Simulation summary

As measured, USb2 (P4/nmm) has an ordered moment of 1.88 μB (for U). Calculations on uranium diantimonide (USb2) [P4/nmm] with r2SCAN yield a largest atomic moment of 2.30 μB, a magnetisation of 0.00 T, a size of the spin polarisation at Fermi level of 0.0 % and a lead of parallel spins over the best other order of -79 meV per magnetic atom.

Calculations on Li2MgOF2 [I4/mmm] with r2SCAN yield a volume of 8.6 Å³ per atom.

Calculations on BaGaSn [P6_3/mmc] with r2SCAN+rVV10 yield an energy of formation of -0.69 eV per atom.

With r2SCAN+rVV10, we obtain for ThBrF3 [Pnma] an energy of formation of -3.86 eV per atom.

Calculations on a (0001) slab of PbCu2SiS4 [P3_121] (against: CdTe) with HSE06, with the vacuum from r2SCAN+rVV10 yield an ionisation energy by HSE06 of 5.20 eV and an electron affinity by HSE06 of 2.90 eV.

When LiCl (Fm-3m) is measured, the volume is 17.00 Å³/atom (diffraction). Calculations on LiCl [P4/nmm] with optB86b-vdW yield a volume of 19.0 Å³ per atom.

In the lab, WTe2 (Pmn21) shows a formation enthalpy of -38 kJ/mol, or -0.131 eV/atom (single crystal, 298.15 K, fluorine combustion calorimetry). With HSE06+D3, we obtain for tungsten ditelluride (WTe2) [P6_3/mmc] an energy of formation of -0.13 eV per atom.

Calculations on FrGaF4 [P4/nmm] with r2SCAN yield a net moment of 0.00 μB per atom.

Measurements on TlBO2 (P41) find a volume of 15.91 Å³/atom (diffraction). Calculations on thallium metaborate (TlBO2) [Cmc2_1] with r2SCAN+rVV10 yield a volume of 14.8 Å³ per atom.

With PBE, we obtain for ThIr [Cmcm] a density of 14.91 g/cm³, a cohesive energy of 7.81 eV/atom and a states at Fermi level of 0.64 per eV per atom.

In the lab, GdPd (Cmcm) shows a saturation magnetisation of 2.02 T (CrB type, polycrystal, 3.95 K, vibrating sample magnetometer). Calculations on GdPd [Cmcm] with r2SCAN (remark: the magnetic order is undecided) yield a largest atomic moment of 7.13 μB, a magnetisation of 1.89 T, a size of the spin polarisation at Fermi level of 2 % and a lead of parallel spins over the best other order of 3 meV per magnetic atom.

With r2SCAN, we obtain for 600 °C-annealed GaP with a GaAs content of 45% and magnesium doping of 10^18 cm⁻³ (growth conditions: 1000 °C, anion share 0.77, 10^−4 bar hydrogen) a log10 of the holes per cm³ of 17.92, a log10 of the solubility per cm³ of 19.64 and a supersaturation of -0.698 eV.

Calculations on a (001) slab of ZrMnP [Pnma] with RPBE yield an adsorption energy of N by RPBE of -1.79 eV.

Calculations on LiSbO3 [Fddd] with r2SCAN yield a density of 4.97 g/cm³, an energy above competing phases of 59 meV/atom and a cohesive energy of 4.32 eV/atom.

With r2SCAN, we obtain for a (11-20) slab of CsZr2Te3 [P-6m2] a work function of 2.80 eV.

With r2SCAN+D4, we obtain for ZrO(TeO3) [P2_1/c] an energy of formation of -2.43 eV per atom.

With r2SCAN, we obtain for the (001) surface of silicon after addition of 1 Si and 4 H (geometry 872783) an energy from the start of -1.40 eV.

With r2SCAN+rVV10, we obtain for Rb4MgHgF8 [Cmmm] a density of 4.79 g/cm³ and a cohesive energy of 3.84 eV/atom.

With vdW-DF-cx, we obtain for ilmenite-type TiSnO3 [R-3] an energy of formation of -2.44 eV per atom.

Calculations on Nb4B8H [Cm] (no spin) with r2SCAN yield a density of 6.71 g/cm³, a cohesive energy of 6.49 eV/atom and a states at Fermi level of 0.332 per eV per atom.

With r2SCAN, with faces that a learned potential relaxed and DFT didn't, we obtain for aluminum carbide (Al4C3) [Fd-3m] a formation energy of a 5 nm particle, from slabs that a learned potential relaxed and DFT didn't of 0.010 eV per atom.

Calculations on MoS2: monolayer MoS2 with 1 Ni and 3 O added, structure 9ac0f4 with PBEsol yield an energy from the start of -0.33 eV.

Calculations on the (0001) surface of CdCl2 [P-3m1] with r2SCAN+rVV10 yield a semilocal ionisation energy of 8.33 eV and a semilocal electron affinity of 4.14 eV.

With PET-MAD (on structures that it relaxed, not DFT), we obtain for a (010) slab of LaNiGa2 [Cmcm] a barrier to splitting gaseous NH3 by a learned potential, which relaxed the structures of 0.00 eV and a barrier to splitting adsorbed NH3 by a learned potential, which relaxed the structures of 0.55 eV.